Computed values

Crystal; Space group; Case; Functional; Result; observed
Ag7Ga; Pmmm; -; r²SCAN; bulk modulus B0 101 GPa; -
LaCuGa3; I4mm; -; r²SCAN; calculated bandgap 0.0 eV; band gap = 0 eV (a metal, no gap)
Pd2MnGa; Fm-3m; on the lattice of Co2MnGa; LDA; calculated bandgap 0.0 eV; -
WSi4C5; P3m1; -; rSCAN; electronic DOS in a window of about ±0.2 eV centered on the Fermi energy 0.158 states/eV per atom; -